DFT results

* orthorhombic RbLiHgTe2 (Cmme): HLE17 effective mass of electrons 0.45 mₑ
* triclinic Cd6S2Te3Se (P1): DFT (r2SCAN) E_f -0.67 eV per atom
* cubic WSi (P213): DFT (PBEsol) resistivity ρ at 300 K 70.0 micro-ohm cm
* orthorhombic CN (Pnnm), under biaxial strain of +2.4% in the (010) plane: PBEsol+D3 (remark: doubtful: the k-points may have missed a band edge, or a crossing of bands) theoretical energy band gap 3.63 eV
* monoclinic Ta4CN3 (Pm): MACE-MPA-0 (machine-learned potential) Voigt–Reuss–Hill shear modulus 92.16 GPa, Hill-averaged Young's modulus 249.5 GPa, Poisson's ratio (Voigt–Reuss–Hill average) 0.353, isotropic aggregate V_P 5.466 km/s, transverse wave speed c_T in a polycrystalline solid 2.602 km/s, Θ_D (elastic) 382.1 K
* hexagonal BaHOI (P63mc): r2SCAN+D3(BJ) theoretical smallest direct gap 4.491 eV
* elpasolite cesium lithium yttrium bromide: DFT (PBEsol) theoretical smallest direct gap 3.991 eV [observed: band gap 5.7 eV]
* tetragonal CaMgZn2Cd (I-4m2): DFT (PBEsol) lowest ω_opt(Γ) (< 0 if imaginary) 94.23 1/cm
* L12 Fe3Ga (Pm-3m), under biaxial strain of +1% in the (001) plane: LAK volume per atom 13.0 Å3/atom [observed: unstrained Fe3Ga (Pm-3m): volume 12.45 Å³/atom (diffraction)]
* monoclinic La2Lu2PSbBi2 (P2/m): DFT (r2SCAN) theoretical energy band gap 0.00 eV
* monoclinic SrIrZn2 (Cm): hybrid DFT (HSE06) N(E) within ~0.4 eV of E_F 0.405 states/eV per atom
* rhombohedral Mo2Si3C5 (R3m): DFT (PBEsol) volume per atom 11.2 Å3/atom